Computed values

B8 magnesium telluride, +1% biaxial strain in the (0001) plane by PBEsol → mean atomic volume 26 Å³ per atom; vs experiment: unstrained MgTe (P63mc): volume = 33.00 Å³/atom (diffraction)
Ga4AlSb5 in I-4 by r²SCAN → mean atomic volume 29 Å³ per atom
hexagonal Al3Hf2MnTi in P6mm by PBEsol → mean atomic volume 16 Å³ per atom
rhombohedral Ac2H4S in R-3m by LDA → mean atomic volume 16 Å³ per atom